Pb2BiTaO6 (Amm2), -1.5% biaxial strain parallel to (001); GGA-PBEsol; conduction-band effective mass 0.52 m₀
PbSiGe2 (R3m), -3% biaxial strain parallel to (11-20); GGA-PBEsol; calculated band-gap energy 0.00 eV
MoCoNiSi6 (I4mm), external pressure of 6 GPa; GGA-PBEsol; average DOS within approximately ±0.2 eV of the Fermi level 0.299 states/eV per atom
TlGaSSe, nanosheet; r²SCAN; calculated smallest direct gap 0.749 eV
Ga2AlSb3 (Imm2), [100] axis strained uniaxially by +3%; MACE-MPA-0 (machine-learned potential); minimum optical phonon frequency ω_min at the Γ point (imaginary modes negative) 62.08 cm^-1
Cd2VAsO7 (C2/m), C2/m chemical order, 0% hetero-pairs; GGA-PBE (remark: doubtful: it includes the strain energy of another functional's geometry); energy per atom referenced to the Cm atomic arrangement 10.10 meV atom⁻¹
Zr6FeTe2 (P-62m), [1-100] axis strained uniaxially by +3%; GGA-PBEsol; atomic volume 20.7 A^3/atom
ordered In0.375Al0.625N (P3m1); AM05; calculated band-gap energy 0.49 eV
AuSbPI (Pmc21), external pressure of 1 GPa; PBE+D3(BJ); unit cell dimension a 4.114 Å; unit cell dimension b 5.105 Å; c 9.130 Å; mass density 8.254 g cm⁻³; mean distance to the closest neighbouring atom 2.651 Å; shortest bond length from Au to its first coordination sphere 2.487 Å
Li4AsH (I41/a), uniaxial [001] strain of -2.25%, laterally clamped; GGA-PBEsol; directionally averaged hole effective mass (harmonic mean) 1.009 m₀; energy difference ΔE with respect to the unstrained lattice 1.708 meV atom⁻¹; uniaxial stress (tension positive) -1.672 GPa
corundum-type In2O3 (R-3c), +1% biaxial strain parallel to (10-10); GGA-PBE (remark: doubtful); directionally averaged hole effective mass (harmonic mean) 1.626 m₀
InGaSbCl (P3m1); rev-vdW-DF2; mass density 4.737 g cm⁻³; mean distance to the closest neighbouring atom 2.736 Å; unit cell dimension a 3.710 Å; c 20.10 Å; average Cl-site bond length (3 nearest neighbors) 2.733 Å
ordered Ge0.25Si0.75O2 (P-4), [100] axis strained uniaxially by +3%; GGA-PBEsol (remark: doubtful); directionally averaged hole effective mass (harmonic mean) 4.195 m₀
ZrTi2NbN4 (Cmmm); PET-MAD-S 1.6 (machine-learned potential); VRH shear modulus G 128.7 GPa; isotropic Young's modulus in the Voigt–Reuss–Hill (VRH) scheme 328.0 GPa; VRH Poisson's ratio 0.275; aggregate compressional wave velocity VP 7.931 km/s; polycrystalline transverse sound velocity 4.421 km/s; Debye temperature derived from elastic moduli 667.4 K
ordered Ga0.5Al0.5P (R3m), +3% biaxial strain parallel to (0001); GGA-PBEsol; minimum optical phonon frequency ω_min at the Γ point (imaginary modes negative) 91.48 cm^-1
ordered In0.5Ga0.5N (P-4m2), [100] axis strained uniaxially by +2%; GGA-PBEsol; atomic volume 13.4 A^3/atom
MgZnO2 (R-3m), +2.25% biaxial strain in the (0001) plane; LDA (VWN); directionally averaged hole effective mass (harmonic mean) 1.197 m₀
Ga5PAs4 (Cm); r2SCAN+D4 (remark: doubtful: it includes the strain energy of another functional's geometry); formation energy per atom -0.46 eV per atom
MoNiSi (F-43m), on the lattice of NbNiSi; GGA-PBEsol; bulk modulus B0 165 GPa
AgHgPS3 (Cc); PET-OMAD-S (machine-learned potential); minimum optical phonon frequency ω_min at the Γ point (imaginary modes negative) 32.22 cm^-1
ordered Sn0.2Si0.8C (P3m1), [1-100] axis strained uniaxially by +2%; GFN1-xTB (tight binding); calculated band-gap energy 1.80 eV
rock-salt LaTe (Fm-3m); GGA-PBE; elastic stiffness c44 8.83 GPa; VRH Poisson's ratio 0.323
AuSrH3 (Pm-3m); PET-OMat-S (machine-learned potential); VRH shear modulus G 23.49 GPa; isotropic Young's modulus in the Voigt–Reuss–Hill (VRH) scheme 63.66 GPa; elastic stiffness c11 107.2 GPa; elastic stiffness c12 56.25 GPa; elastic stiffness c44 22.25 GPa; VRH Poisson's ratio 0.355
CuAu-ordered CuInSe2, (001) in-plane biaxial strain of +2%, no out-of-plane cell relaxation; HSE (remark: doubtful: the pseudopotential, basis or grid may have caused an error); calculated band-gap energy 0.00 eV; vs measured: unstrained CuInSe2 (chalcopyrite, I-42d): band gap = 1.04 eV (single crystal, 300 K, spectroscopic ellipsometry)